Within r2SCAN meta-GGA, CrN₂ (chromium dinitride) (P6₃/mmc) is found to have a G-modulus of 250 GPa, an E of 604 GPa, a lateral contraction ratio ν of 0.21, a theoretical density of 5.69 g/cm^3, a bulk modulus (K) of 327 GPa and an A^U of 0.65. When CrN2 (P63/mmc) is measured, the bulk modulus is 286 GPa (in situ high-pressure X-ray diffraction).
GdScGeH (I4/mmm) was studied in r2SCAN meta-GGA, where its G-modulus equals 58.7 GPa, its E equals 141 GPa, its lateral contraction ratio ν equals 0.20, its theoretical density equals 6.42 g/cm^3, its bulk modulus (K) equals 77.6 GPa and its A^U equals 0.13.
MgNb₃O₈ (Cm) was studied in r2SCAN meta-GGA, where its G-modulus equals 49.8 GPa, its E equals 134 GPa, its lateral contraction ratio ν equals 0.34, its theoretical density equals 4.48 g/cm^3, its bulk modulus (K) equals 131 GPa and its A^U equals 1.4.
Within r2SCAN meta-GGA, YCo2Sn2 (P21/m) is found to have a G-modulus of 25.8 GPa, an E of 70.4 GPa, a lateral contraction ratio ν of 0.36, a theoretical density of 7.62 g/cm^3, a bulk modulus (K) of 85.5 GPa and an A^U of 0.93.
BaNb3O7N (Cm) was studied in r2SCAN meta-GGA, where its G-modulus equals 39.0 GPa, its E equals 106 GPa, its lateral contraction ratio ν equals 0.35, its theoretical density equals 5.02 g/cm^3, its bulk modulus (K) equals 116 GPa and its A^U equals 0.81.
LaGaAl₃ (I4mm) was studied in r2SCAN meta-GGA, where its G-modulus equals 34.4 GPa, its E equals 89.5 GPa, its lateral contraction ratio ν equals 0.30, its theoretical density equals 4.65 g/cm^3, its bulk modulus (K) equals 75.5 GPa and its A^U equals 0.40.
Within r2SCAN+U, V₃O₇ (trivanadium heptoxide) (C2/c) is found to have a G-modulus of 49.9 GPa, an E of 125 GPa, a lateral contraction ratio ν of 0.25, a theoretical density of 3.59 g/cm^3, a bulk modulus (K) of 73.3 GPa and an A^U of 1.1. When it is measured, the density is 3.58 g/cm³.
Within r2SCAN meta-GGA, Y₂CoC₄ (Ibam) is found to have a G-modulus of 67.3 GPa, an E of 175 GPa, a lateral contraction ratio ν of 0.30, a theoretical density of 5.24 g/cm^3, a bulk modulus (K) of 144 GPa and an A^U of 0.73.
Sc₈Ge₃SiTe₄ (R-3m) was studied in r2SCAN meta-GGA, where its G-modulus equals 44.8 GPa, its E equals 111 GPa, its lateral contraction ratio ν equals 0.24, its theoretical density equals 4.97 g/cm^3, its bulk modulus (K) equals 71.8 GPa and its A^U equals 0.50.
La₂MgIn₂ (C2/m) was studied in r2SCAN meta-GGA, where its G-modulus equals 27.3 GPa, its E equals 68.9 GPa, its lateral contraction ratio ν equals 0.26, its theoretical density equals 5.82 g/cm^3, its bulk modulus (K) equals 47.8 GPa and its A^U equals 0.54.
tetragonal pentatantalum trisilicide was studied in r2SCAN meta-GGA, where its G-modulus equals 125 GPa, its E equals 316 GPa, its lateral contraction ratio ν equals 0.27, its theoretical density equals 13 g/cm^3, its bulk modulus (K) equals 224 GPa and its A^U equals 0.18. Experiment gives it a density of 13.06 g/cm³ (given as specific gravity).
TiRuTe (F-43m) was studied in r2SCAN meta-GGA, where its G-modulus equals 59.5 GPa, its E equals 159 GPa, its lateral contraction ratio ν equals 0.33, its theoretical density equals 8.08 g/cm^3, its bulk modulus (K) equals 158 GPa and its A^U equals 0.01.
La2MnFeO6 (C2/m) was studied in r2SCAN+U, where its G-modulus equals 71.0 GPa, its E equals 186 GPa, its lateral contraction ratio ν equals 0.31, its theoretical density equals 6.57 g/cm^3, its bulk modulus (K) equals 161 GPa and its A^U equals 0.50.
Within r2SCAN meta-GGA, TaCuZnGa (Pmmm) is found to have a G-modulus of 84.2 GPa, an E of 215 GPa, a lateral contraction ratio ν of 0.28, a theoretical density of 11 g/cm^3, a bulk modulus (K) of 159 GPa and an A^U of 0.34.
Nb6SnBi (Pm-3) was studied in r2SCAN meta-GGA, where its G-modulus equals 53.1 GPa, its E equals 144 GPa, its lateral contraction ratio ν equals 0.36, its theoretical density equals 9.70 g/cm^3, its bulk modulus (K) equals 169 GPa and its A^U equals 0.39.
Within r2SCAN meta-GGA, ScMgNiPd (F-43m) is found to have a G-modulus of 35.3 GPa, an E of 95.7 GPa, a lateral contraction ratio ν of 0.35, a theoretical density of 6.15 g/cm^3, a bulk modulus (K) of 109 GPa and an A^U of 0.89.
Within r2SCAN+U, CaLaFeVO₆ (Pc) is found to have a G-modulus of 87.8 GPa, an E of 227 GPa, a lateral contraction ratio ν of 0.29, a theoretical density of 5.49 g/cm^3, a bulk modulus (K) of 182 GPa and an A^U of 0.06.
BiCuZrS₄ (Imma) was studied in r2SCAN meta-GGA, where its G-modulus equals 32.5 GPa, its E equals 84.4 GPa, its lateral contraction ratio ν equals 0.30, its theoretical density equals 5.23 g/cm^3, its bulk modulus (K) equals 70.3 GPa and its A^U equals 0.21.
CaLaNiO₄ (I4mm) was studied in r2SCAN+U, where its G-modulus equals 80.1 GPa, its E equals 205 GPa, its lateral contraction ratio ν equals 0.28, its theoretical density equals 5.78 g/cm^3, its bulk modulus (K) equals 155 GPa and its A^U equals 0.16.
YFe₂GeC (Cmcm) was studied in r2SCAN meta-GGA, where its G-modulus equals 77.1 GPa, its E equals 194 GPa, its lateral contraction ratio ν equals 0.26, its theoretical density equals 6.67 g/cm^3, its bulk modulus (K) equals 136 GPa and its A^U equals 0.32.
Ti6SnBi2 (P-62m) was studied in r2SCAN meta-GGA, where its G-modulus equals 31.8 GPa, its E equals 86.9 GPa, its lateral contraction ratio ν equals 0.37, its theoretical density equals 7.67 g/cm^3, its bulk modulus (K) equals 108 GPa and its A^U equals 0.64.
Within r2SCAN meta-GGA, Y₃AgIn₅ (P-62m) is found to have a G-modulus of 31.7 GPa, an E of 82.4 GPa, a lateral contraction ratio ν of 0.30, a theoretical density of 7.09 g/cm^3, a bulk modulus (K) of 68.3 GPa and an A^U of 1.0.
PbFCl-type samarium oxychloride was studied in r2SCAN meta-GGA, where its G-modulus equals 41.0 GPa, its E equals 106 GPa, its lateral contraction ratio ν equals 0.29, its theoretical density equals 6.26 g/cm^3, its bulk modulus (K) equals 83.5 GPa and its A^U equals 0.69.
Ti₂MoAl (Fm-3m) was studied in r2SCAN meta-GGA, where its G-modulus equals 52.8 GPa, its E equals 143 GPa, its lateral contraction ratio ν equals 0.35, its theoretical density equals 5.72 g/cm^3, its bulk modulus (K) equals 158 GPa and its A^U equals 0.03.